Simulation summary

monoclinic Li2 Se4 Sn1 Zn1 (Pc) was studied in AM05, where its formation energy from the elements equals -0.79 eV/atom.

Within HSEsol, B2 TiCo (Pm-3m) is found to have a formation energy from the elements of -0.46 eV/atom. In experiments on it, the formation enthalpy is -82.6 kJ/mol (298 K, direct synthesis calorimetry).

Within r²SCAN+rVV10, tetragonal As2 Ba1 Mn2 (I4/mmm) is found to have a formation energy from the elements of -1.00 eV/atom.

rhombohedral F3 In1 (R-3c) was studied in vdW-DF3-opt2, where its formation energy from the elements equals -2.60 eV/atom. In the lab, F3 In1 (R-3c) shows a formation enthalpy of -1189 kJ/mol, or -3.081 eV/atom.

Within PBEsol, tetragonal Rh2 Sn1 V1 (I4/mmm) is found to have a formation energy from the elements of -0.42 eV/atom.

Within B3LYP, Cu<sub>2</sub>MnAl Heusler alloy is found to have a formation energy from the elements of -0.21 eV/atom.

Within revTPSS, SrZrO3 (Pnma) is found to have a formation energy from the elements of -3.34 eV/atom. Measurements on SrZrO3 (Pnma) find a formation enthalpy of -3.6634 eV/atom (298 K).

Within BLYP, vacancy-ordered double perovskite Cs<sub>2</sub>TeI<sub>6</sub> is found to have a formation energy from the elements of -0.83 eV/atom.

orthorhombic perovskite LaScO<sub>3</sub> was studied in PBE, where its formation energy from the elements equals -3.52 eV/atom.

Within PBE, orthorhombic perovskite LaGaO<sub>3</sub> is found to have a formation energy from the elements of -2.65 eV/atom.

NdGaO3 (Pnma) was studied in SCAN, where its formation energy from the elements equals -2.93 eV/atom.

bütschliite K<sub>2</sub>Ca(CO<sub>3</sub>)<sub>2</sub> was studied in r²SCAN+rVV10, where its formation energy from the elements equals -2.22 eV/atom.

Within r²SCAN+D4, NaInTe2 (I4/mcm) is found to have a formation energy from the elements of -0.73 eV/atom.

Within PBE, orthorhombic La3 Lu1 Se6 (Pnnm) is found to have a formation energy from the elements of -1.99 eV/atom.

monoclinic S3 Zr1 (P2<sub>1</sub>/m) was studied in PBE, where its formation energy from the elements equals -1.24 eV/atom. Experiment gives it a formation enthalpy of -619.8 kJ/mol (powder, assessed value from Chemical Thermodynamics of Zirconium).

Within PBE0, chalcopyrite CdGeAs<sub>2</sub> is found to have a formation energy from the elements of -0.14 eV/atom. Measurements on it find a formation enthalpy of -64.8 kJ/mol.

Within PBE, cubic Gd1 Rh2 (Fd-3m) is found to have a formation energy from the elements of -0.71 eV/atom. In the lab, Gd1 Rh2 (Fd-3m) shows a formation enthalpy of -196 kJ/mol (give or take 0.017, by direct synthesis calorimetry).

orthorhombic Ca1 Mg1 Si1 (Pnma) was studied in PBEsol, where its formation energy from the elements equals -0.47 eV/atom.

cubic Ag3 Ba4 Ge20 (Pm-3n) was studied in optB86b-vdW, where its formation energy from the elements equals -0.30 eV/atom.

Within revPBE+D3, matlockite-type BiOI is found to have a formation energy from the elements of -1.00 eV/atom.

rock-salt NaI was studied in r²SCANh, where its formation energy from the elements equals -1.51 eV/atom. When NaI (Fm-3m) is measured, the formation enthalpy is -287.7 kJ/mol (compiled standard enthalpy).

Within LAK, AlB2-type TiB2 (P6/mmm) is found to have a formation energy from the elements of -1.09 eV/atom. In the lab, it shows a formation enthalpy of -323.9 kJ/mol.

monoclinic Bi7 F11 O5 (C2) was studied in vdW-DF-cx, where its formation energy from the elements equals -2.11 eV/atom.

YCd4O(BO3)3 (Cm) was studied in vdW-DF3-opt2, where its formation energy from the elements equals -2.17 eV/atom.